Computed values

In the lab, WSe2 (P63/mmc) shows a band gap of 1.2 eV (2H). When 2H-WSe2 (P63/mmc) is calculated with HSE, the calculated widest band gap in the vicinity of the Fermi level is 1.513 eV and the calculated HOMO-LUMO energy gap ΔEHL is 1.513 eV.
When Sn on the Se site (Sn(Se)) (site 1 of 2) in β-SeO₂ (No. 26) (1 in 16) is calculated with HSE06+D3(BJ), the calculated widest band gap in the vicinity of the Fermi level is 4.202 eV and the calculated HOMO-LUMO energy gap ΔEHL is 4.202 eV.
We ran HSE06+D3(BJ) on ordered InTe₀.₃₇₅Se₀.₃₇₅S₀.₂₅ (No. 6) and found that its calculated widest band gap in the vicinity of the Fermi level is 1.140 eV and its calculated HOMO-LUMO energy gap ΔEHL is 1.140 eV.
We ran r2SCANh on a neutral vacant In site (Va(In)) (site 2 of 2) in ordered In₀.₅Ga₀.₅S₀.₇₅Se₀.₂₅ (No. 160) (32-atom cell) (remark: doubtful: the moment doesn't fit the electron count, so bands are partly filled on this k-mesh) and found that its calculated widest band gap in the vicinity of the Fermi level is 1.597 eV, its calculated HOMO-LUMO energy gap ΔEHL is 0.000 eV, its total spin magnetic moment of the cell is 0.750 Bohr magnetons and its largest single-site spin moment (m_max) is 0.251 Bohr magnetons.
When CsC (No. 62) is calculated with HSE, the calculated widest band gap in the vicinity of the Fermi level is 4.295 eV and the calculated HOMO-LUMO energy gap ΔEHL is 4.295 eV.
We ran RS-DDH on Rb on the Ba site (Rb(Ba)) in tetragonal BaWO₄ (1 in 4) (remark: doubtful: the k-mesh, or the interpolation on it, may be too coarse) and found that its calculated widest band gap in the vicinity of the Fermi level is 5.893 eV and its calculated HOMO-LUMO energy gap ΔEHL is 1.103 eV.
We ran DFT-LDA on CrSbSe (No. 198) and found that its calculated widest band gap in the vicinity of the Fermi level is 0.469 eV and its calculated HOMO-LUMO energy gap ΔEHL is 0.469 eV.
When Ag on the Cd site (Ag(Cd)) in CdSnPSb (No. 9) (25% Ag) is calculated with HSE, the calculated widest band gap in the vicinity of the Fermi level is 0.356 eV and the calculated HOMO-LUMO energy gap ΔEHL is 0.000 eV.
We ran HISS on Cd₃S₂Te (No. 43) and found that its calculated widest band gap in the vicinity of the Fermi level is 2.016 eV and its calculated HOMO-LUMO energy gap ΔEHL is 2.016 eV.
When I substituting for Se in MgZn3SeTe3 (R3m) (1 in 4) is calculated with GGA-PBEsol, the calculated widest band gap in the vicinity of the Fermi level is 1.148 eV and the calculated HOMO-LUMO energy gap ΔEHL is 0.000 eV.
When K on the Ag site (K(Ag)) in AgBS₂ (No. 161) (1 in 6) is calculated with DD-r2SCANH, the calculated widest band gap in the vicinity of the Fermi level is 3.233 eV and the calculated HOMO-LUMO energy gap ΔEHL is 3.233 eV.
We ran HSE on Te on the Br site (Te(Br)) (next to 2 Na and 4 Tl) in NaTl₃Br₄ (No. 65) (12.5% Te) (remark: doubtful) and found that its calculated widest band gap in the vicinity of the Fermi level is 1.748 eV, its total spin magnetic moment of the cell is 0.000 Bohr magnetons and its largest single-site spin moment (m_max) is 0.000 Bohr magnetons.
We ran r²SCAN on In on the Tl site (In(Tl)) (6-fold site) in NaAgTl₂F₆ (No. 146) (1 in 6) and found that its calculated widest band gap in the vicinity of the Fermi level is 2.231 eV and its calculated HOMO-LUMO energy gap ΔEHL is 2.231 eV.
We ran DD-r2SCANH on a neutral Cu vacancy in Sr2CuF6 (Cmce) (36-atom cell) (remark: doubtful) and found that its calculated widest band gap in the vicinity of the Fermi level is 4.483 eV.
When GeO2 (P3121) is measured, the band gap is 6.6 eV (hexagonal, quartz type). When α-quartz GeO2 (P3121) is calculated with HISS, the calculated widest band gap in the vicinity of the Fermi level is 6.834 eV and the calculated HOMO-LUMO energy gap ΔEHL is 6.834 eV.
When Sn on the Bi site (Sn(Bi)) in BaAgBiSe₃ (No. 11) (1 in 4) is calculated with B1WC (remark: doubtful: the run may have ended in a false, metastable or unconverged electronic or spin state), the calculated widest band gap in the vicinity of the Fermi level is 0.725 eV, the calculated HOMO-LUMO energy gap ΔEHL is 0.000 eV, the total spin magnetic moment of the cell is 0.499 Bohr magnetons and the largest single-site spin moment (m_max) is 0.104 Bohr magnetons.
In the lab, undoped MgY2S4 (phase not stated) shows a band gap of 2.38 eV (monoclinic). When a neutral Y vacancy (6-fold site) in MgY2S4 (Cmc21) (28-atom cell) is calculated with HSE (remark: doubtful: the moment doesn't fit the electron count, so bands are partly filled on this k-mesh), the calculated widest band gap in the vicinity of the Fermi level is 1.299 eV, the calculated HOMO-LUMO energy gap ΔEHL is 0.000 eV, the total spin magnetic moment of the cell is 2.75 Bohr magnetons and the largest single-site spin moment (m_max) is 0.641 Bohr magnetons.
When Mn substituting for Ga (site 1 of 3) in Ga7Te10 (R32) (1 in 14) is calculated with PBEsol0, the calculated widest band gap in the vicinity of the Fermi level is 1.243 eV, the total spin magnetic moment of the cell is 6 Bohr magnetons and the largest single-site spin moment (m_max) is 4.465 Bohr magnetons.
When Y on the La site (Y(La)) in LaGe₂TaO₈ (No. 82) (1 in 4) is calculated with GGA-PBEsol, the calculated widest band gap in the vicinity of the Fermi level is 3.196 eV and the calculated HOMO-LUMO energy gap ΔEHL is 3.196 eV.
When CaO₂ (No. 15) is calculated with BLYP, the calculated widest band gap in the vicinity of the Fermi level is 3.137 eV and the calculated HOMO-LUMO energy gap ΔEHL is 3.137 eV.
We ran HSE on Sr₄SnO₆ (No. 167) and found that its calculated widest band gap in the vicinity of the Fermi level is 4.728 eV and its calculated HOMO-LUMO energy gap ΔEHL is 4.728 eV.
We ran HSE on Fe on the Zn site (Fe(Zn)) (next to 3 Se and 1 Te) in ordered ZnSe₀.₈Te₀.₂ (No. 8) (1 in 15) and found that its calculated widest band gap in the vicinity of the Fermi level is 1.871 eV, its calculated HOMO-LUMO energy gap ΔEHL is 1.871 eV, its total spin magnetic moment of the cell is 4 Bohr magnetons and its largest single-site spin moment (m_max) is 3.591 Bohr magnetons.
We ran HSE on Li substituting for Be in Sr3BeN2O (P4/mmm) (1 in 4) (remark: doubtful: the run may have ended in a false, metastable or unconverged electronic or spin state) and found that its calculated widest band gap in the vicinity of the Fermi level is 1.811 eV, its total spin magnetic moment of the cell is 0.000 Bohr magnetons and its largest single-site spin moment (m_max) is 0.000 Bohr magnetons.
We ran HSE on Al on the Mg site (Al(Mg)) in MgLaNO (No. 26) (1 in 8) and found that its calculated widest band gap in the vicinity of the Fermi level is 1.719 eV and its calculated HOMO-LUMO energy gap ΔEHL is 0.000 eV.
When Te on the Ta site (Te(Ta)) in orthorhombic LaTaO₄ (1 in 4) is calculated with GGA-PBEsol (remark: doubtful: the moment doesn't fit the electron count, so bands are partly filled on this k-mesh), the calculated widest band gap in the vicinity of the Fermi level is 1.666 eV and the calculated HOMO-LUMO energy gap ΔEHL is 0.000 eV.
We ran MS1 on Br on the Se site (Br(Se)) (site 2 of 4) in ordered In₀.₃₇₅Ga₀.₆₂₅Se₀.₅S₀.₅ (No. 156) (1 in 12) (remark: doubtful: the moment doesn't fit the electron count, so bands are partly filled on this k-mesh) and found that its calculated widest band gap in the vicinity of the Fermi level is 0.618 eV and its calculated HOMO-LUMO energy gap ΔEHL is 0.000 eV.
We ran GGA-PBEsol on a neutral vacant P site (Va(P)) in LiMnPO₄ (No. 63) (28-atom cell) (remark: not the ground state) and found that its calculated widest band gap in the vicinity of the Fermi level is 0.444 eV and its calculated HOMO-LUMO energy gap ΔEHL is 0.029 eV.
We ran HISS on CaPS₃ (No. 14) and found that its calculated widest band gap in the vicinity of the Fermi level is 4.932 eV and its calculated HOMO-LUMO energy gap ΔEHL is 4.932 eV.
When As substituting for Sb (site 2 of 2) in In3GaP2Sb2 (P1) (1 in 8) is calculated with HSE12+SOC, the calculated widest band gap in the vicinity of the Fermi level is 0.454 eV and the calculated HOMO-LUMO energy gap ΔEHL is 0.454 eV.
We ran GGA-PBEsol on Ag substituting for Al in MgAl2O4 (Cmcm) (1 in 12) and found that its calculated widest band gap in the vicinity of the Fermi level is 3.607 eV and its calculated HOMO-LUMO energy gap ΔEHL is 0.198 eV.
When Bi on the Te site (Bi(Te)) (site 4 of 4) in ordered GaTe₀.₅Se₀.₁₂₅S₀.₃₇₅ (No. 6) (1 in 8) is calculated with HSE06+D3(BJ) (remark: doubtful), the calculated widest band gap in the vicinity of the Fermi level is 0.600 eV.
When a neutral vacant Cu site (Va(Cu)) in a sheet of CuAlTe₂ (36-atom cell) is calculated with r2SCAN+D3(BJ) (remark: doubtful: the moment doesn't fit the electron count, so bands are partly filled on this k-mesh), the calculated widest band gap in the vicinity of the Fermi level is 1.567 eV and the calculated HOMO-LUMO energy gap ΔEHL is 0.000 eV.